Formula & Space group & Method & E$_{g}$^dir (evGW₀) [eV] & experiment \\
\hline
lithium zinc chloride & No. 121 & evGW0 from PBE & 8.29 & - \\
LiCaN & No. 63 & evGW0 from r²SCAN & 1.70 & - \\
chalcopyrite InGaP2 & I-42d & evGW0 from r²SCAN & 2.08 & InGaP2 (alloy, F-43m): band gap 1.9 eV (295 K) \\
barium selenate & No. 63 & evGW0 from PBE & 7.87 & - \\
magnesium dicarbide & No. 136 & evGW0 from PBE & 5.15 & - \\
LS2 & No. 37 & evGW0 from r²SCAN & 9.48 & - \\
SrCa2F6 & P-3m1 & evGW0 from PBE & 11.84 & - \\
bromellite (beryllium monoxide) & - & evGW0 from PBE & 11.22 & band gap 10.6 eV (wurtzite) \\
MgAl2S4 & Pc & evGW0 from PBE & 5.74 & MgAl2S4 (Pnma): band gap 4.14 eV (single crystal, 300 K, optical energy gap) \\
Sr$_{2}$BN$_{2}$Cl & No. 62 & evGW0 from r²SCAN & 5.13 & - \\
Ca(HSO$_{4}$)$_{2}$·H$_{2}$O & No. 15 & evGW0 from r²SCAN & 10.31 & - \\
TaO$_{2}$Cl$_{2}$ & No. 2 & evGW0 from PBE & 4.21 & - \\
Cs2AgAlC6 & Amm2 & evGW0 from PBE & 5.49 & - \\